Crystal & Space group & Functional & Bulk modulus B [GPa] & measured \\
\hline
hexagonal yttrium rhodium boride YRh$_3$B$_2$ & P6/mmm, No. 191 & DFT-r2SCAN & 225 & - \\
1T-MnSe2 & P-3m1 & r2SCAN+rVV10 & 39 & MnSe2 (Pa-3): bulk modulus = 56.1 GPa (powder, synchrotron X-ray diffraction in a diamond-anvil cell) \\
monoclinic Mn$_2$NbO$_3$(PO$_4$) & Cm, No. 8 & r2SCAN+U & 113 & - \\
tetragonal Sr$_3$YIn$_4$ intermetallic & P4/mmm, No. 123 & DFT-r2SCAN & 36 & - \\
monoclinic erbium palladium phosphide Er$_3$Pd$_7$P$_4$ & C2/m, No. 12 & DFT-r2SCAN & 148 & - \\
ilmenite-type MgSnO$_3$ & - & DFT-r2SCAN & 160 & - \\
trigonal tantalum carbide Ta$_2$C & P$\bar{3}$1m, No. 162 & DFT-r2SCAN & 283 & - \\
LaGeS3 & P21/c & DFT-r2SCAN & 48 & - \\